| compound | space group | experiment | theory | result |
|---|---|---|---|---|
| Sr2MnMoO6 | No. 15 | Sr2MnMoO6 (P21/c): volume 12.81 Å³/atom (diffraction) | r2SCAN+U | volume per atom 13 Å3/atom |
| SrAu2InAl | No. 119 | - | r²SCAN | avg. Bader charge (Sr) 1.45 e; avg. Bader charge (Au) -1.56 e; avg. Bader charge (In) 0.40 e; avg. Bader charge (Al) 1.28 e |
| BaCa14Mg | No. 38 | - | r²SCAN | net magnetization 0.0 Bohr magnetons per atom |
| ordered BaIn1.5Ga0.5 | No. 8 | - | r²SCAN | avg. Bader charge (Ba) 1.16 e; avg. Bader charge (In) -0.56 e; avg. Bader charge (Ga) -0.63 e |